GGA-PBE run on orthorhombic NbRu3O8 (Cmmm, orthorhombic), ε_[100] = -3%, uniaxial finished: lattice constant a = 6.482 Å, lattice constant b = 6.682 Å, lattice constant c = 6.048 Å, density = 6.644 g/cm³, mean distance to the nearest neighbour = 1.968 Å, shortest distance from Ru to its first shell of neighbours = 1.900 Å
GGA-PBEsol run on α-Si3N4 finished: lattice constant a = 7.774 Å, lattice constant c = 5.635 Å, density = 3.160 g/cm³, mean distance to the nearest neighbour = 1.732 Å, shortest distance from Si to its first shell of neighbours = 1.726 Å, longest distance from Si to its first shell of neighbours = 1.753 Å; vs measured: a = 7.766, c = 5.615 Å (trigonal), density = 3.18 g/cm³ (α hexagonal, theoretical density)
rev-vdW-DF2 run on Sn2Si3C4Ge (P3m1), -0.75% biaxial strain in the (0001) plane finished: lattice constant a = 3.144 Å, lattice constant c = 16.82 Å, density = 5.101 g/cm³, mean distance to the nearest neighbour = 2.038 Å, shortest distance from Si to its first shell of neighbours = 1.856 Å, longest distance from Si to its first shell of neighbours = 1.919 Å
PBE+U run on Gd2Os2GaB2 (C2/c) finished: lattice constant a = 16.54 Å, lattice constant b = 5.989 Å, lattice constant c = 10.20 Å, β of the conventional cell = 114.7 °
GGA-PBE run on monoclinic Fe2PtPdNi8 (P2/m, monoclinic) finished: lattice constant a = 5.149 Å, lattice constant b = 3.604 Å, lattice constant c = 8.104 Å, density = 10.27 g/cm³, mean distance to the nearest neighbour = 2.503 Å, β of the conventional cell = 108.3 °
GGA-PBEsol run on O3-NaScO2, biaxially strained by +4.5% in the (0001) plane finished: lattice constant a = 3.292 Å, lattice constant c = 15.89 Å, density = 3.338 g/cm³, mean distance to the nearest neighbour = 2.251 Å, shortest distance from Sc to its first shell of neighbours = 2.175 Å, longest distance from Sc to its first shell of neighbours = 2.175 Å; vs measured: unstrained NaScO2 (R-3m): a = 3.166, c = 16.27 Å (diffraction)
GGA-PBEsol run on hexagonal Ni7Si4 (P-6m2, hexagonal), biaxially strained by -1.5% in the (0001) plane finished: lattice constant a = 3.764 Å, lattice constant c = 9.798 Å, density = 7.226 g/cm³, mean distance to the nearest neighbour = 2.279 Å, shortest distance from Ni to its first shell of neighbours = 2.173 Å, longest distance from Ni to its first shell of neighbours = 2.515 Å
r2SCAN meta-GGA run on hexagonal MgRh6P4 (P-6m2, hexagonal) finished: lattice constant a = 7.027 Å, lattice constant c = 3.533 Å, density = 8.416 g/cm³, mean distance to the nearest neighbour = 2.406 Å, shortest distance from Mg to its first shell of neighbours = 2.874 Å, longest distance from Mg to its first shell of neighbours = 2.931 Å; vs measured: a = 7.029, c = 3.519 Å (X-ray diffraction)
rev-vdW-DF2 run on trigonal GeBi2Sb2Te7 (P3m1, trigonal) finished: lattice constant a = 4.346 Å, lattice constant c = 23.84 Å, density = 6.929 g/cm³, mean distance to the nearest neighbour = 3.054 Å
GGA-PBE run on In2Ga2SeTe3 (Fmm2) finished: lattice constant a = 6.713 Å, lattice constant b = 11.96 Å, lattice constant c = 12.08 Å, density = 5.689 g/cm³, mean distance to the nearest neighbour = 2.770 Å, shortest distance from Ga to its first shell of neighbours = 2.466 Å
GGA-PBEsol run on tetragonal In2GaP3 (I-4m2, tetragonal), biaxially strained by -3% in the (001) plane finished: lattice constant a = 3.924 Å, lattice constant c = 17.78 Å, density = 4.757 g/cm³, mean distance to the nearest neighbour = 2.435 Å, shortest distance from In to its first shell of neighbours = 2.503 Å, longest distance from In to its first shell of neighbours = 2.512 Å
GGA-PBEsol run on Zr2TiTaSi8 (P2) finished: lattice constant a = 4.881 Å, lattice constant b = 8.729 Å, lattice constant c = 4.883 Å, density = 5.820 g/cm³, mean distance to the nearest neighbour = 2.564 Å, β of the conventional cell = 119.3 °